Simulation summary

1. SnGeSi2As4 [C2/m]: r2SCAN+rVV10 magnetic moment 0.00 μ_B/atom
2. Ni14Pd2B [I4/mmm]: DFT (r2SCAN) density ρ 9.32 g/cm^3, decomposition energy (negative if stable) 108 meV per atom, cohesive energy of the solid 4.64 eV/atom, total density of states (TDOS) at EF 1.41 per eV per atom
3. Ca2Hf3O8 [P-1]: hybrid DFT (HSE06) ΔHf -3.44 eV/atom
4. Pb2Ti4O9F2 [C2/m], Al_Ti: r2SCAN, against HSE06's band edges acceptor energy level EA measured from the top of the valence band 0.56 eV, energy separation between the deepest defect level and the nearest band edge 0.56 eV, classical carrier capture barrier ΔEb 0.71 eV
5. WOs3Ir3 [P63/m], (11-20) surface: DFT (r2SCAN) WF 4.82 eV
6. UV2O8 [Pnma]: DFT (r2SCAN) atomic volume 16.8 Å³ per atom; vs experiment: volume 15.90 Å³/atom (diffraction)
7. Zr3Ir [I-42m]: DFT (r2SCAN) largest atomic magnetic moment 0.14 Bohr magnetons, μ0M 0.03 T, unsigned degree of spin polarisation at EF 8 %, energy change from FM to the most stable non-FM ordering 5 meV per magnetic atom
8. Ba2FeS4 [P2_1/m]: r2SCAN+rVV10 bulk modulus B0 44 GPa
9. Rb22Zn5As10O (1-20) [P-1]: r2SCAN+rVV10 (remark: perhaps lowered by a distortion) surface energy 0.31 J/m²
10. Sr2YAlO5 (101) [Imma]: DFT (r2SCAN) (remark: perhaps lowered by a distortion) surface energy 1.17 J/m²
11. Mg2ZnO3 [Immm]: hybrid DFT (HSE06) calculated direct band gap 5.40 eV
12. Sr2O(O2) [I4_1/amd]: hybrid DFT (HSE06) atomic volume 15.3 Å³ per atom
13. Hf9Pd4Au [P4/mmm]: DFT (r2SCAN) bulk modulus B0 142 GPa
14. Mn2Co5Ir9 [P-6m2]: DFT (r2SCAN) density ρ 16.77 g/cm^3, decomposition energy (negative if stable) 100 meV per atom, cohesive energy of the solid 5.92 eV/atom, total density of states (TDOS) at EF 0.76 per eV per atom
15. Ga4SeS3 [P-3m1]: hybrid DFT (HSE06) calculated direct band gap 2.80 eV, calculated band gap with SOC 2.77 eV, density ρ 3.64 g/cm^3, decomposition energy (negative if stable) 9 meV per atom
16. Y2Bi12ScIrO24 [R-3]: DFT (r2SCAN) shear modulus of elasticity 31 GPa, Young's modulus of elasticity 82 GPa